Calculated properties

Formula  Symmetry  Theory  Result  measured
Rb2TaNF4  P4mm  r2SCAN+rVV10  theoretical density 4.74 g/cc; formation energy ΔEcp relative to the most competing phases 103 meV/atom; E_coh per atom 5.09 eV per atom  -
AuRhO2  R-3m  DFT (r2SCAN)  magnetic moment 0.00 μ_B/atom  -
LiYVO4  Pnma  r2SCAN+U  formation enthalpy -2.97 eV per atom  -
TaOI2  C2/m  HSE06+D3  average volume per atom 25.6 Å^3/atom  volume = 26.61 Å³/atom (293 K, diffraction)
Li2TeF6  P31m  DFT (r2SCAN)  formation enthalpy -2.62 eV per atom  -
CuNiO2  P21/m  DFT (r2SCAN)  formation enthalpy -0.92 eV per atom  -
Cs3KHgSe3  Cc  r2SCAN+rVV10  average volume per atom 40.0 Å^3/atom  -
BaNiO2  Cmcm  hybrid DFT (HSE06)  calculated lowest direct bandgap 2.61 eV  -